GGA-PBEsol run on scandium cobalt iridium boride (Sc₂Co₃Ir₃B₄) (P6/mmm), (2+2) SL finished: volume = 11.5 Å³/atom
WC run on rocksalt zinc sulfide (Fm-3m) finished: density of states within about 0.4 eV of the Fermi level = 0.279 states/eV per atom
r²SCAN run on nickel(II) telluride, two-dimensional (2D) nanosheet, parallel-stacked bilayer with Te directly above non-interfacial Te finished: density of states within about 0.2 eV of the Fermi level = 0.735 states/eV per atom
GGA-PBEsol run on L10 VPt finished: volume = 13.8 Å³/atom [measured: volume = 14.08 Å³/atom (diffraction)]
r²SCAN run on MnPtNi2 (I-4m2) (remark: not the ground state) finished: density of states within about 0.4 eV of the Fermi level = 0.871 states/eV per atom, spin polarisation near the Fermi level = -54.38 %, largest spin moment on one atom = 3.796 μB
HISS run on cesium nickel rhodium sulfide (Cs₂NiRhS₄) (P2/m), (1+1) SL finished: volume = 22.3 Å³/atom
HSE run on ε-tantalum nitride (P-62m) finished: theoretical band gap = 0.00 eV [measured: band gap = 0 eV (ε, hexagonal, a metal, no gap)]
r²SCAN run on Mn₂FeIr₂CoGa₂ (P-4m2) (remark: doubtful: the cell's symmetry or starting geometry may have kept it from a lower structure) finished: formation energy = -0.33 eV/atom
GGA-PBEsol run on Sc2Fe2CoAl (C2/m) finished: theoretical band gap = 0.00 eV
r²SCAN run on BaLiAs (Cmcm) finished: density = 3.857 g/cm³, mean distance to the nearest neighbour = 2.709 Å, lattice constant a = 4.866 Å, lattice constant b = 15.84 Å, lattice constant c = 4.898 Å, mean distance from Li to its 4 nearest neighbours = 2.436 Å
HSE run on zeta′-Au₅Sn finished: density of states within about 0.4 eV of the Fermi level = 0.236 states/eV per atom
r²SCAN run on Cd₂In₂BiSbSe₂ (Pm), (1+1) SL finished: density = 5.932 g/cm³, mean distance to the nearest neighbour = 2.724 Å, lattice constant a = 7.807 Å, lattice constant b = 4.556 Å, lattice constant c = 7.876 Å, β of the conventional cell = 109.5 °
MS-PBEl run on intermetallic Ta₅Nb₅Mn₂ (Pmma), (2+2) SL finished: density of states within about 0.4 eV of the Fermi level = 0.960 states/eV per atom
r²SCAN run on magnesium manganese selenide (MgMnSe₂) (P4/nmm), (4+4) SL (remark: not the ground state) finished: largest spin moment on one atom = 4.633 μB
MACE-MPA-0 (machine-learned potential) run on potassium titanium chloride (K₂TiCl₅) (P4/mmm) finished: formation energy = -1.91 eV/atom
GGA-PBEsol run on vanadium tungsten boride (VWB₄) (Pmmm), (1+1) SL finished: density of states within about 0.4 eV of the Fermi level = 0.461 states/eV per atom, shear modulus (Hill average) = 201.5 GPa, Young's modulus (Hill average) = 500.3 GPa, Poisson's ratio (Hill average) = 0.241, longitudinal speed of sound in a polycrystal = 7.938 km/s, transverse speed of sound in a polycrystal = 4.635 km/s